rhombohedral InGa2SbN4 (R3m, No. 160) by DFT (LDA) -> formation energy -0.13 eV/atom
Pb2Si (I-4m2) by DFT-r2SCAN -> formation energy 0.36 eV/atom
LiYTe2 (I41/amd) by mBEEF -> formation energy -1.44 eV/atom
TiCu (Cmmm) by DFT-PBEsol -> formation energy -0.08 eV/atom; vs lab value: TiCu (P4/nmm): formation enthalpy = -19.2 kJ/mol, or -0.0995 eV/atom (powder, high-temperature calorimetry)
Au2AgNiIn2 (P-4m2) by DFT-r2SCAN -> formation energy 0.00 eV/atom
orthorhombic MgAg2SiS4 (Pmn21, No. 31) by PET-OMAD-S (machine-learned potential) -> formation energy -0.67 eV/atom
trigonal TaTiC (P31m, No. 157) by GAM -> formation energy -0.20 eV/atom
orthorhombic ScNi4Pb (Cmmm, No. 65) by r2SCAN+rVV10 (remark: doubtful: it includes the strain energy of another functional's geometry) -> formation energy -0.12 eV/atom
orthorhombic MgCdPtO4 (Imma, No. 74) by r2SCAN+D3(BJ)-ATM (remark: doubtful: it includes the strain energy of another functional's geometry) -> formation energy -1.55 eV/atom
trigonal Zr3C2 (P-3m1, No. 164) by TM -> formation energy -0.84 eV/atom
hexagonal Ca3Al4Zn2 (P-62m, No. 189) by DFT-PBEsol -> formation energy -0.26 eV/atom
trigonal WPt2S2Se4 (P3m1, No. 156) by rVV10 -> formation energy -0.32 eV/atom
ScHfNi (P4/nmm) by r2SCAN-L -> formation energy -0.26 eV/atom
tetragonal Al5Y (P4/mmm, No. 123) by MACE-MPA-0 (machine-learned potential) -> formation energy -0.14 eV/atom
tetragonal Al5PAs4 (I-4m2, No. 119) by DFT-PBEsol -> formation energy -0.46 eV/atom
orthorhombic Ta5Ru (Cmmm, No. 65) by DFT-HSE06 -> formation energy -0.25 eV/atom
monoclinic CaIn4Sb2 (C2/m, No. 12) by vdW-DF3-opt2 -> formation energy -0.23 eV/atom
orthorhombic Cd4HgSeTe4 (Imm2, No. 44) by DFT-PBEsol -> formation energy -0.35 eV/atom
SbPO4 (Cmcm) by BLYP (remark: doubtful: it includes the strain energy of another functional's geometry) -> formation energy -1.79 eV/atom
trigonal Y2HfAs3 (P-3m1, No. 164) by DFT-r2SCAN -> formation energy -1.60 eV/atom
cubic TiNbMo2 (Fm-3m, No. 225) by optB88-vdW (remark: doubtful: it includes the strain energy of another functional's geometry) -> formation energy -0.11 eV/atom
Sc2Se3 (R-3c) by DFT-r2SCAN -> formation energy -1.94 eV/atom
PdAg3 (P63/mmc) by LAK (remark: doubtful: it includes the strain energy of another functional's geometry) -> formation energy -0.02 eV/atom
orthorhombic Mo4IrPt3 (Amm2, No. 38) by PET-OMat-S (machine-learned potential) -> formation energy -0.35 eV/atom
PdAu3N (Pm-3m) by DFT (LDA) -> formation energy 0.55 eV/atom
LaAgIn5 (P4/mmm) by PET-OMAD-S (machine-learned potential) -> formation energy -0.28 eV/atom
monoclinic Hf7ZrO4 (Cm, No. 8) by DFT-PBEsol -> formation energy -1.83 eV/atom
ZrAu3 (P63/mmc) by AM05 -> formation energy -0.45 eV/atom
La2CuAl (Pmm2) by DFT-r2SCAN -> formation energy -0.24 eV/atom
orthorhombic CoPtGeSi (Pmc21, No. 26) by DFT (LDA) (remark: doubtful: it includes the strain energy of another functional's geometry) -> formation energy -0.57 eV/atom
trigonal CrCdInF6 (P312, No. 149) by DFT-r2SCAN -> formation energy -2.58 eV/atom
trigonal Y3LuO6 (P3m1, No. 156) by DFT-HSE06 -> formation energy -3.65 eV/atom